Computed values

GFN1-xTB (tight binding) predicts that SiSn [P-3m1] has an elastic stiffness coefficient c44 of 10.70 GPa. MACE-MPA-0 (machine-learned potential) gives Cr3Mn3Pt2 [P-6m2] an elastic stiffness coefficient c44 of 60.16 GPa, a Poisson's ratio (Voigt–Reuss–Hill average) of 0.206, a longitudinal wave velocity of the polycrystalline aggregate of 4.145 km/s, a v_t (polycrystal) of 2.521 km/s and a Θ_D (elastic) of 350.7 K. PBE predicts that GaInSe3 [P63/mmc] has an elastic stiffness coefficient c44 of 23.37 GPa. PET-OMat-S (machine-learned potential) predicts that CoCu2Pt2 [R3m] has an elastic stiffness coefficient c44 of 55.15 GPa. EAM (force field) predicts that Ti2AgCu [P4mm] (remark: doubtful: it relaxed to a cell whose proportions differ from the given one's by over 8%) has an elastic stiffness coefficient c44 of 68.47 GPa, a Poisson's ratio (Voigt–Reuss–Hill average) of 0.366, a longitudinal wave velocity of the polycrystalline aggregate of 4.469 km/s, a v_t (polycrystal) of 2.052 km/s and a Θ_D (elastic) of 270.8 K. As measured, unstrained HgSe (F-43m) has a Poisson's ratio of 0.361 (isotropic average of measured elastic constants) and a Debye temperature of 151 K (from elastic constants, 10 MHz pulse-echo elastic constants). MACE-MPA-0+D3(BJ) (machine-learned potential) predicts that wurtzite mercury selenide (on the lattice of CdSe) has an elastic stiffness coefficient c44 of 6.95 GPa, a Poisson's ratio (Voigt–Reuss–Hill average) of 0.429, a longitudinal wave velocity of the polycrystalline aggregate of 2.755 km/s, a v_t (polycrystal) of 0.974 km/s and a Θ_D (elastic) of 107.3 K. MACE-MPA-0 (machine-learned potential) gives SmY [P63/mmc] (remark: not the ground state) an elastic stiffness coefficient c44 of 23.57 GPa, a Poisson's ratio (Voigt–Reuss–Hill average) of 0.242, a longitudinal wave velocity of the polycrystalline aggregate of 3.514 km/s, a v_t (polycrystal) of 2.050 km/s and a Θ_D (elastic) of 211.0 K. GFN1-xTB (tight binding) gives As2In3P [I-4m2] an elastic stiffness coefficient c44 of 20.66 GPa, a Poisson's ratio (Voigt–Reuss–Hill average) of 0.371, an empirical-model Hv of 2.447 GPa, a longitudinal wave velocity of the polycrystalline aggregate of 3.865 km/s, a v_t (polycrystal) of 1.752 km/s and a Θ_D (elastic) of 194.8 K. PBEsol gives GePtZr [F-43m] an elastic stiffness coefficient c44 of 78.93 GPa, a Poisson's ratio (Voigt–Reuss–Hill average) of 0.321, a longitudinal wave velocity of the polycrystalline aggregate of 4.878 km/s, a v_t (polycrystal) of 2.506 km/s and a Θ_D (elastic) of 312.2 K. PET-OMAD-S (machine-learned potential) predicts that LiGeSi [R3m] has an elastic stiffness coefficient c44 of 16.57 GPa, a Poisson's ratio (Voigt–Reuss–Hill average) of 0.171, a longitudinal wave velocity of the polycrystalline aggregate of 4.745 km/s, a v_t (polycrystal) of 2.990 km/s and a Θ_D (elastic) of 370.9 K. PBE+D4 predicts that InGaAs2 [P3m1] (on the lattice of InGaSb2) (remark: doubtful) has an elastic stiffness coefficient c44 of 20.92 GPa, a Poisson's ratio (Voigt–Reuss–Hill average) of 0.045, a longitudinal wave velocity of the polycrystalline aggregate of 3.318 km/s, a v_t (polycrystal) of 2.290 km/s and a Θ_D (elastic) of 233.6 K. PBE gives palladium(II) selenide (PdSe) [Fm-3m] an elastic stiffness coefficient c44 of 10.59 GPa and a Poisson's ratio (Voigt–Reuss–Hill average) of 0.383. PET-MAD-S 1.6 (machine-learned potential) gives As3PPb6 [R-3m] an elastic stiffness coefficient c44 of 5.77 GPa. SevenNet-l3i5 (machine-learned potential) gives BInSb2 [R3m] an elastic stiffness coefficient c44 of 15.80 GPa, a Poisson's ratio (Voigt–Reuss–Hill average) of 0.351, an empirical-model Hv of 2.174 GPa, a longitudinal wave velocity of the polycrystalline aggregate of 3.302 km/s, a v_t (polycrystal) of 1.582 km/s and a Θ_D (elastic) of 177.3 K. MACE-MPA-0 (machine-learned potential) gives Ge11Sn [P3m1] an elastic stiffness coefficient c44 of 32.16 GPa, a Poisson's ratio (Voigt–Reuss–Hill average) of 0.276, an empirical-model Hv of 5.511 GPa, a longitudinal wave velocity of the polycrystalline aggregate of 4.751 km/s, a v_t (polycrystal) of 2.642 km/s and a Θ_D (elastic) of 302.5 K. PET-MAD-S 1.6 (machine-learned potential) gives Al2CuLi [P-3m1] an elastic stiffness coefficient c44 of 9.29 GPa and a Poisson's ratio (Voigt–Reuss–Hill average) of 0.177. In the lab, InAs (F-43m) shows a Poisson's ratio of 0.3, a Knoop hardness of 381 kgf/mm² (300 K), a longitudinal speed of sound of 4.28 km/s, a transverse speed of sound of 2.35 km/s and a Debye temperature of 249 K (bulk value). PBE+D3(BJ) gives wurtzite indium arsenide (remark: doubtful) an elastic stiffness coefficient c44 of 20.17 GPa, a Poisson's ratio (Voigt–Reuss–Hill average) of 0.305, an empirical-model Hv of 3.604 GPa, a longitudinal wave velocity of the polycrystalline aggregate of 3.960 km/s, a v_t (polycrystal) of 2.096 km/s and a Θ_D (elastic) of 227.0 K. As measured, Cu (Fm-3m) has a C44 of 75 GPa (single crystal, 300 K). PBEsol predicts that fcc copper has an elastic stiffness coefficient c44 of 91.71 GPa. PET-OMat-S (machine-learned potential) gives Al2AsP [P-4m2] an elastic stiffness coefficient c44 of 54.49 GPa, a Poisson's ratio (Voigt–Reuss–Hill average) of 0.258, an empirical-model Hv of 6.429 GPa, a longitudinal wave velocity of the polycrystalline aggregate of 6.603 km/s, a v_t (polycrystal) of 3.770 km/s and a Θ_D (elastic) of 444.1 K. SevenNet-l3i5 (machine-learned potential) gives MnAl3N [P4/mmm] (remark: doubtful: it relaxed to a cell whose proportions differ from the given one's by over 8%) an elastic stiffness coefficient c44 of 3.66 GPa. MACE-MPA-0+D3(BJ) (machine-learned potential) predicts that Mg2O7Zn5 [R3m] has an elastic stiffness coefficient c44 of 35.89 GPa, a Poisson's ratio (Voigt–Reuss–Hill average) of 0.358, a longitudinal wave velocity of the polycrystalline aggregate of 6.311 km/s, a v_t (polycrystal) of 2.964 km/s and a Θ_D (elastic) of 432.8 K. PET-OMat-S (machine-learned potential) gives Fe2Ni3Pt3 [P4mm] an elastic stiffness coefficient c44 of 119.8 GPa, a Poisson's ratio (Voigt–Reuss–Hill average) of 0.243, a longitudinal wave velocity of the polycrystalline aggregate of 4.372 km/s, a v_t (polycrystal) of 2.548 km/s and a Θ_D (elastic) of 357.5 K. In experiments on NbAs (I41md), the Debye temperature is 450 K (Weyl semimetal phase, single crystal, calorimetric, thermal relaxation calorimetry). optB88-vdW gives niobium arsenide (NbAs) [I41md] an elastic stiffness coefficient c44 of 73.98 GPa, a Poisson's ratio (Voigt–Reuss–Hill average) of 0.284, a longitudinal wave velocity of the polycrystalline aggregate of 6.011 km/s, a v_t (polycrystal) of 3.304 km/s and a Θ_D (elastic) of 418.1 K. MACE-MPA-0+D3(BJ) (machine-learned potential) gives Ga3O6Sc [R3] an elastic stiffness coefficient c44 of 71.44 GPa, a Poisson's ratio (Voigt–Reuss–Hill average) of 0.319, a longitudinal wave velocity of the polycrystalline aggregate of 7.208 km/s, a v_t (polycrystal) of 3.713 km/s and a Θ_D (elastic) of 569.3 K. Tersoff (force field) gives Ge9Si [R3m] an elastic stiffness coefficient c44 of 53.13 GPa. PBE predicts that Cd3Se2Te2Zn [P3m1] has an elastic stiffness coefficient c44 of 12.38 GPa, a Poisson's ratio (Voigt–Reuss–Hill average) of 0.350, a longitudinal wave velocity of the polycrystalline aggregate of 3.282 km/s, a v_t (polycrystal) of 1.575 km/s and a Θ_D (elastic) of 167.1 K. MACE-MPA-0 (machine-learned potential) predicts that Ru7Si4 [P-6m2] has an elastic stiffness coefficient c44 of 54.74 GPa, a Poisson's ratio (Voigt–Reuss–Hill average) of 0.406, a longitudinal wave velocity of the polycrystalline aggregate of 6.031 km/s, a v_t (polycrystal) of 2.400 km/s and a Θ_D (elastic) of 335.2 K. SevenNet-l3i5 (machine-learned potential) gives MnCu3N [P4/mmm] (remark: not the ground state) an elastic stiffness coefficient c44 of 33.73 GPa. When HgS (cinnabar, P3121) is measured, the longitudinal speed of sound is 2.4 km/s and the transverse speed of sound is 1.27 km/s. When HgS (phase not stated) is measured, the Debye temperature is 152 K (calorimetric, extrapolated to 0 K). PBE predicts that HgS [P63mc] (remark: doubtful) has an elastic stiffness coefficient c44 of 12.28 GPa, a Poisson's ratio (Voigt–Reuss–Hill average) of 0.368, a longitudinal wave velocity of the polycrystalline aggregate of 3.110 km/s, a v_t (polycrystal) of 1.419 km/s and a Θ_D (elastic) of 158.9 K. PET-OMat-S (machine-learned potential) predicts that MnO6Sn2Zn [R3] has an elastic stiffness coefficient c44 of 28.03 GPa, a Poisson's ratio (Voigt–Reuss–Hill average) of 0.352, a longitudinal wave velocity of the polycrystalline aggregate of 5.611 km/s, a v_t (polycrystal) of 2.680 km/s and a Θ_D (elastic) of 389.1 K. Experiment gives Ir (Fm-3m) a C44 of 256 GPa (single crystal, 300 K). PBE predicts that fcc Ir [Fm-3m] has an elastic stiffness coefficient c44 of 254.7 GPa. PET-MAD-S 1.6 (machine-learned potential) predicts that Al4CaPbTe8 [P422] has an elastic stiffness coefficient c44 of 14.76 GPa and a Poisson's ratio (Voigt–Reuss–Hill average) of 0.294.